crystal; space group; case; measured; method; remark; result
TaCoTe2; P21/c; -; volume = 22.21 Å³/atom (298 K, diffraction); r2SCAN+D3(BJ); -; mean atomic volume 22 Å3/atom
C₂₆H₈Br₂F₁₄N₂O₄; #2; P = 0.5 GPa; -; r2SCAN+D3(BJ); -; computed minimum direct band gap 1.928 eV
Na₂CaBe₂F₈; #166; -; -; HSE; -; computed band-gap energy 9.4 eV
Ta₂Sn₂S₇Se; #156; -; -; rVV10; -; density of states N(E) averaged over approximately EF ± 0.4 eV 0.349 states/eV per atom
Hf₄FeAl₂O; #164; -; -; GGA-PBEsol; -; "crystallographic density Dx 10.64 g/cm³; average distance from each atom to its closest neighbor 2.519 Å; cell parameter a 3.120 Å; c 15.55 Å; average distance from the Hf site to the atoms in its nearest-neighbour shell 2.803 Å"
Cd3Zn2Se3Te2; Cm; -2.25% uniaxial strain along [100]; -; PBE0; -; computed minimum direct band gap 1.993 eV
Ca4Zr4O11; Amm2; -; -; r²SCAN; -; me* 0.76 m_0
LuCuO₃; #57; shear strain of +0.75% between the [010] and [001] directions; -; HSE; -; "computed minimum direct band gap 2.615 eV; median photon energy of the optical transitions 4.872 eV"
Pd4AgAu2; C2/c; -; -; r²SCAN; -; mean atomic volume 16 Å3/atom
Mn₄P₂O₉; #62; -; -; MACE-MPA-0 (machine-learned potential); -; lowest zone-centre optic mode frequency (negative when imaginary) 45.18 cm⁻¹
ZnY₂Pd₃; #123; (001) in-plane biaxial strain of +2%; -; WC; doubtful: the k-mesh, or the interpolation on it, may be too coarse; density of states N(E) averaged over approximately EF ± 0.2 eV 0.514 states/eV per atom
ZrPtSn₂S₈; #12; -; -; r²SCAN; -; hole effective mass (harmonic mean over directions) 0.945 m_0
Hg₂Tl₄SeTe; #10; -; -; GGA-PBEsol; -; incompressibility 23 GPa
BaZnBiSb; #139; -; -; DFT-LDA; -; mean atomic volume 29 Å3/atom
Fe₅RuPd₄; #65; -3% biaxial strain parallel to (100), zero out-of-plane strain; -; r²SCAN; -; net magnetic moment μ 1.6 Bohr magnetons per atom
Ti₂SnS₆; #164; -; -; r²SCAN; -; computed band-gap energy 0.5 eV
InAlBSb₃; #8; ordered Cm structure with 57% unlike-atom pairs; -; PET-OMat-S (machine-learned potential); -; energy relative to the Cm ordering with 71% unlike pairs 7.082 meV per atom
Hf4NbN4; I4/m; -; -; r²SCAN; -; "density of states N(E) averaged over approximately EF ± 0.2 eV 0.300 states/eV per atom; isotropic shear modulus μ (Hill approximation) 153.1 GPa; isotropic Young's modulus in the Voigt–Reuss–Hill (VRH) scheme 382.4 GPa; elastic stiffness constant C11 476.9 GPa; elastic stiffness constant C12 176.6 GPa; elastic stiffness constant C13 119.6 GPa"
Ta₃Nb₂VAs₃P₃; #5; -; -; r²SCAN; -; "d_min(As–first shell) 2.555 Å; maximum first-shell bond length around arsenic 2.624 Å"
Sb₄SSeTe₄; -; two-dimensional crystal, uniaxial ε = -2% along the shortest lattice translation; -; GGA-PBEsol; -; me* 0.11 m_0
InGa4Al2Sb7; R3m; -3% biaxial strain in the (0001) plane; -; GGA-PBEsol; -; mean atomic volume 28 Å3/atom
HfO₂; #31; shear strain of +3.38% between the [100] and [010] directions; unstrained HfO2 (phase not stated): refractive index = 2.122 (at 589 nm); HSE06+BSE; -; "electron–hole binding energy of the lowest direct excitonic state 0.591 eV; refractive index at λ = 589 nm from the Bethe–Salpeter equation 2.235"
NaBaHgSb; #216; -; -; DFT-LDA; -; me* 0.16 m_0
CsBe₄As₃; #123; -3% uniaxial strain parallel to [001]; -; PBEsol+D3; doubtful; me* 0.33 m_0
TaPtSe4; C2/c; -; -; rev-vdW-DF2; -; formation energy -0.5 eV atom⁻¹
Mn2CuGa; P4/mmm; -; -; DFT-LDA; -; mean atomic volume 12 Å3/atom
Ba₂HgAs₂; #36; (001) in-plane biaxial strain of -1.6%; -; HSE; -; "cell parameter a 4.532 Å; unit-cell parameter b 17.22 Å; c 8.242 Å; crystallographic density Dx 6.457 g/cm³; average distance from each atom to its closest neighbor 2.955 Å; d_min(Ba–first shell) 3.202 Å"
In₃Ga₃P₂As₄; #156; (112̄0) in-plane biaxial strain of +1.6%; -; HSE; -; computed minimum direct band gap 0.577 eV
VZnGa; #194; -; -; HSE; -; computed band-gap energy 0.0 eV
Mg2Cd3ZnS6; P2/m; -2% uniaxial strain along [001]; -; r²SCAN; -; "maximum first-shell bond length around cadmium 2.714 Å; mean ε_trans 0.354 %"
Ba₃TaO₆; #12; -; -; MACE-MPA-0 (machine-learned potential); -; mean atomic volume 18 Å3/atom
Y₃PbC; #221; (110) in-plane biaxial strain of +1.6%; -; HSE; -; computed band-gap energy 0.0 eV